First-principles data

Y2TiNiO6 in P2_1/c, No. 14; r2SCAN+rVV10; net spin moment: 0.20 μB/atom
ordered Ga0.8Al0.2P0.2As0.8(100) surface in Imm2, No. 44, d_slab = 6.0 Å; PBEsol; calculated energy gap: 0.20 eV
L12 Fe3Pt(111) surface in Pm-3m, No. 221, d_slab = 4.2 Å; WC; net spin moment: 2.22 μB/atom
HfSnSe2Te2 in P2/m, No. 10; rVV10; calculated energy gap: 0.00 eV
Pb6S3SeTe2(100) surface in C2/m, No. 12, d_slab = 19.8 Å; PBE; average nearest-neighbor distance: 2.936 Å; extent of the slab's atomic coordinates along the surface normal: 17.92 Å; closest atom–atom distance: 2.692 Å
α-alumina; r2SCAN+rVV10; E_form: -3.37 eV atom⁻¹; vs lab value: formation enthalpy = -1675.7 kJ/mol, or -3.4735 eV/atom (α)
YCu in Pm-3m; r2SCAN; cell volume per atom: 20.8 A^3/atom
antifluorite K2O in Fm-3m, N substituting for O, 1 in 8; r2SCAN; a: 6.413 Å; mean dopant-site bond length (CN = 8): 2.836 Å; atomic volume change ΔΩ/Ω0: 1.949 %
InGaSSe in R3m, sheet, 2 layers; PBE+D3(BJ) (remark: doubtful); conduction band minimum below the vacuum level: 4.04 eV
B2 RuTi(110) surface in Pm-3m, No. 221, d_slab = 4.4 Å; r2SCAN; DOS within ~0.2 eV of EF: 0.742 states/eV per atom
rock-salt scandium nitride in Fm-3m, No. 225; PW91; cell volume per atom: 11.4 A^3/atom; vs lab value: volume = 11.46 Å³/atom (diffraction)
ordered NiGe0.5Si0.5(010) surface in P2_1/m, No. 11, d_slab = 6.7 Å; PBEsol; E_vac − EF: 4.74 eV
LiBC5 in Amm2, No. 38; PET-OMat-S (machine-learned potential); E_form: -0.21 eV atom⁻¹
C (carbon) in Fmmm, No. 69, isolated sheet, 2 ML; SevenNet-l3i5 (machine-learned potential) (remark: doubtful: it includes the strain energy of another functional's geometry); energy of cleavage: -0.09 J m-2
SnGeSi10 in Cm, No. 8, neutral Si vacancy defect (v(Si)) (site 2 of 6), 36-atom supercell, referenced to the pure elements; r2SCAN (remark: doubtful); defect formation enthalpy ΔHf: 2.50 eV
BiNbO4 (bismuth niobate) in P2/c, No. 13, (010) face, d_slab = 11.5 Å; HSE06@PBE; calculated energy gap: 4.10 eV; vs lab value: bulk BiNbO4 (phase not stated): band gap = 2.6 eV
antifluorite Mg2Ge in Fm-3m, (111) surface, 14.7 Å film; PW91 (remark: doubtful: it includes the strain energy of another functional's geometry); γ_surf: 0.57 J m-2
SnSe2 (tin diselenide), isolated sheet, at an in-plane biaxial strain of +1.5%; PBEsol; a: 3.855 Å; vertical distance between the top and bottom atoms: 3.135 Å
lautite (CuAsS) in Pnma, No. 62, (100) face, d_slab = 5.7 Å; r2SCAN; valence band maximum below the vacuum level: 4.58 eV
ZrTiO2 in P321; PBE; theoretical density: 5.995 g/cm³; average nearest-neighbor distance: 2.112 Å; a: 5.185 Å; c: 6.107 Å; average nearest-neighbor distance around Ti (CN = 3): 2.141 Å; average nearest-neighbor distance around Zr (CN = 3): 2.169 Å
L11 CoPt in R-3m, (11-20) surface, 5.4 Å film; MEAM (force field); γ_surf: 2.31 J m-2
NiB (nickel monoboride) in Cmcm, No. 63, (001) face, d_slab = 8.9 Å; SevenNet-0 (machine-learned potential); γ_surf: 1.88 J m-2
wurtzite gallium nitride in P6_3mc, No. 186; LAK; calculated energy gap: 2.50 eV; vs lab value: band gap = 3.4 eV (hexagonal)
ordered Sn0.5Ge0.5O2(010) surface in Cmmm, No. 65, d_slab = 6.6 Å; HSE06@PBE; conduction band minimum below the vacuum level: 6.19 eV
B2 IrAl in Pm-3m, No. 221, Cd incorporated on the Al sublattice (Cd(Al)), site fraction 1/16; RPBE; DOS within ~0.4 eV of EF: 0.196 states/eV per atom
ScInF6 in R-3, No. 148; PBEsol; cell volume per atom: 16.2 A^3/atom
HfZr2TiN4 in P4/mmm; r2SCAN; a: 4.500 Å; c: 4.499 Å
CuPt-ordered GaAs0.5Sb0.5 in R3m, No. 160, neutral As vacancy defect (v(As)), 28-atom supercell, referenced to the pure elements; PET-OMAD-S (machine-learned potential); defect formation enthalpy ΔHf: 2.41 eV
D022 niobium trialuminide(100) surface in I4/mmm, No. 139, d_slab = 3.8 Å; PBEsol; E_vac − EF: 4.19 eV
In2AsSb in P3m1, (11-20) surface, 4.4 Å film; r2SCAN; conduction band minimum below the vacuum level: 3.55 eV
ordered SbCl1.5I1.5 in P31m, No. 157, isolated sheet, 2 ML; LDA (remark: doubtful); conduction band minimum below the vacuum level: 5.21 eV
ordered In0.8Al0.2As in Cm, No. 8, neutral As vacancy defect (v(As)) (site 1 of 5), 30-atom supercell, referenced to the pure elements; PBEsol (remark: doubtful: it includes the strain energy of another functional's geometry); defect formation enthalpy ΔHf: 2.66 eV